Computed values

With r2SCAN meta-GGA, we obtain for CsGeS₅Ta (P1̄) (at 2 GPa) a lattice constant a of 6.982 Å, a lattice constant b of 7.001 Å, a lattice constant c of 8.992 Å, a density of 4.586 g/cm³, a mean distance to the nearest neighbour of 2.404 Å and a shortest distance from S to its first shell of neighbours of 2.185 Å. Measurements on CsGeS5Ta (P-1) find a = 7.012, b = 7.202, c = 9.267 Å (cell quoted from ICSD entry 417875, on the paper's own axes). Measurements on CsGeS5Ta (triclinic, P-1) at ambient pressure find a density of 4.363 g/cm³ (calculated from X-ray cell).

With r2SCAN meta-GGA, we obtain for C₃SiTi₈ (R3̄m) a lattice constant a of 6.186 Å, a lattice constant c of 16.13 Å, a density of 4.167 g/cm³ and a mean distance to the nearest neighbour of 2.138 Å.

With r2SCAN meta-GGA, we obtain for antiperovskite HNa₃Se a lattice constant a of 4.498 Å, a density of 2.717 g/cm³ and a mean distance to the nearest neighbour of 2.436 Å. Experimentally, HNa3Se (Pm-3m) has a = 4.559 Å (cubic antiperovskite, 300 K, synchrotron powder XRD).

Calculations on AlAuCu₂Mg₄ (C2/m) with DFT (PBEsol) yield a lattice constant a of 8.022 Å, a lattice constant b of 4.439 Å, a lattice constant c of 8.054 Å, a density of 5.608 g/cm³, a mean distance to the nearest neighbour of 2.717 Å and a β of the conventional cell of 112.3 °.

With r²SCAN+rVV10, we obtain for Ge₄SeTe₃ (Pm) (+1.6% uniaxial strain along [100]) a lattice constant a of 4.383 Å, a lattice constant b of 4.094 Å, a lattice constant c of 12.01 Å, a density of 5.802 g/cm³, a mean distance to the nearest neighbour of 2.710 Å and a shortest distance from Te to its first shell of neighbours of 2.758 Å.

Calculations on CInMoNb (P3̄m1) with r2SCAN meta-GGA yield a lattice constant a of 3.149 Å, a lattice constant c of 14.17 Å, a density of 8.616 g/cm³ and a mean distance to the nearest neighbour of 2.356 Å.

With r2SCAN meta-GGA, we obtain for CGaTi₃ (Pm3̄m) a lattice constant a of 4.146 Å, a density of 5.250 g/cm³ and a mean distance to the nearest neighbour of 2.245 Å.

With r2SCAN meta-GGA, we obtain for antiperovskite Sc3InN (Pm-3m) (-1.2% biaxial strain in the (111) plane) a lattice constant a of 4.436 Å, a density of 5.018 g/cm³, a mean distance to the nearest neighbour of 2.398 Å, a shortest distance from Sc to its first shell of neighbours of 2.218 Å, a longest distance from Sc to its first shell of neighbours of 2.218 Å and a strain normal to the (111) plane of 0.547 %. Experimentally, unstrained Sc3InN (Pm-3m) has a = 4.45 Å (powder).

Calculations on AuCu₅Ge₂Mg₈ (C2/m) with r2SCAN meta-GGA yield a lattice constant a of 15.08 Å, a lattice constant b of 4.484 Å, a lattice constant c of 7.780 Å, a density of 5.468 g/cm³, a mean distance to the nearest neighbour of 2.706 Å and a β of the conventional cell of 99.58 °.

With r2SCAN meta-GGA, we obtain for GaTiZn (P6₃/mmc) a lattice constant a of 4.203 Å, a lattice constant c of 5.906 Å, a density of 6.726 g/cm³ and a mean distance to the nearest neighbour of 2.564 Å.

Calculations on BiInS₂ (C2/m) (at 1.5 GPa) with DFT (PBEsol) yield a lattice constant a of 16.88 Å, a lattice constant b of 3.690 Å, a lattice constant c of 6.370 Å, a density of 6.546 g/cm³, a mean distance to the nearest neighbour of 2.610 Å and a shortest distance from S to its first shell of neighbours of 2.568 Å.

With r2SCAN meta-GGA, we obtain for Co₂Fe₃MnNi₄ (Pmm2) a lattice constant a of 2.525 Å, a lattice constant b of 3.542 Å, a lattice constant c of 12.70 Å, a density of 8.408 g/cm³ and a mean distance to the nearest neighbour of 2.476 Å.

Calculations on LaPS (Pnma) with HSE06 hybrid DFT yield a lattice constant a of 5.699 Å, a lattice constant b of 5.589 Å, a lattice constant c of 17.27 Å, a density of 4.875 g/cm³, a mean distance to the nearest neighbour of 2.659 Å and a shortest distance from S to its first shell of neighbours of 2.878 Å.

Calculations on LaO₆PtSb (P312) with HSE06 hybrid DFT yield a lattice constant a of 5.260 Å, a lattice constant c of 5.201 Å, a density of 7.352 g/cm³ and a mean distance to the nearest neighbour of 2.044 Å.

Calculations on CoN₅Zr₄ (I4/m) (no spin) with r2SCAN meta-GGA yield a lattice constant a of 7.131 Å, a lattice constant c of 4.530 Å, a density of 7.120 g/cm³ and a mean distance to the nearest neighbour of 2.208 Å.

Calculations on KScRu2O6 (P4/mmm) with r2SCAN meta-GGA yield a lattice constant a of 3.935 Å, a lattice constant c of 7.432 Å, a density of 5.513 g/cm³, a mean distance to the nearest neighbour of 2.069 Å, a shortest distance from K to its first shell of neighbours of 2.783 Å and a longest distance from K to its first shell of neighbours of 2.964 Å.

Calculations on Pd3In2Sn3 (R-3m) (at 5 GPa) with r2SCAN meta-GGA yield a lattice constant a of 6.480 Å, a lattice constant c of 12.85 Å, a density of 9.652 g/cm³, a mean distance to the nearest neighbour of 2.843 Å, a shortest distance from In to its first shell of neighbours of 2.843 Å and a longest distance from In to its first shell of neighbours of 2.843 Å.

With r2SCAN meta-GGA, we obtain for Cr₅Fe₃Mn₃Si₅ (R3m) (-1.5% biaxial strain in the (0001) plane) (remark: doubtful) a lattice constant a of 7.990 Å, a lattice constant c of 10.04 Å, a density of 6.578 g/cm³, a mean distance to the nearest neighbour of 2.415 Å, a shortest distance from Si to its first shell of neighbours of 2.352 Å and a longest distance from Si to its first shell of neighbours of 2.912 Å.

With r²SCAN+D3(BJ), we obtain for rhombohedral Sb (R-3m) a lattice constant a of 4.331 Å, a lattice constant c of 11.25 Å, a density of 6.637 g/cm³, a mean distance to the nearest neighbour of 2.918 Å, a shortest distance from Sb to its first shell of neighbours of 2.918 Å and a longest distance from Sb to its first shell of neighbours of 2.918 Å. In experiments on it, a = 4.31 Å (trigonal) and the density is 6.68 g/cm³ (grey, 293 K).

With r2SCAN meta-GGA, we obtain for As₄S₈Si (F4̄3m) (at 4.5 GPa) a lattice constant a of 10.20 Å, a density of 3.657 g/cm³, a mean distance to the nearest neighbour of 2.291 Å and a mean distance from the Si site to its 4 nearest neighbours of 2.105 Å.

Calculations on Fe₇Ni (Pmmm) (+1% biaxial strain in the (100) plane) with DFT (PBEsol) yield a lattice constant a of 2.771 Å, a lattice constant b of 3.993 Å, a lattice constant c of 7.999 Å, a density of 8.436 g/cm³, a mean distance to the nearest neighbour of 2.424 Å and a shortest distance from Ni to its first shell of neighbours of 2.430 Å.

Calculations on CdOZr₃ (Cmcm) with r2SCAN meta-GGA yield a lattice constant a of 3.382 Å, a lattice constant b of 11.61 Å, a lattice constant c of 9.283 Å, a density of 7.327 g/cm³ and a mean distance to the nearest neighbour of 2.421 Å.

With HSE06 hybrid DFT, we obtain for H₂I₄KRb (I422) a lattice constant a of 8.156 Å, a lattice constant c of 27.31 Å, a density of 3.478 g/cm³, a mean distance to the nearest neighbour of 2.378 Å, a shortest distance from K to its first shell of neighbours of 3.756 Å and a longest distance from K to its first shell of neighbours of 3.794 Å.

Calculations on Al₅CoNbRu₅ (I4̄m2) (at 3 GPa) with r2SCAN meta-GGA yield a lattice constant a of 4.219 Å, a lattice constant c of 17.86 Å, a density of 8.275 g/cm³, a mean distance to the nearest neighbour of 2.564 Å, a shortest distance from Al to its first shell of neighbours of 2.538 Å and a longest distance from Al to its first shell of neighbours of 3.053 Å.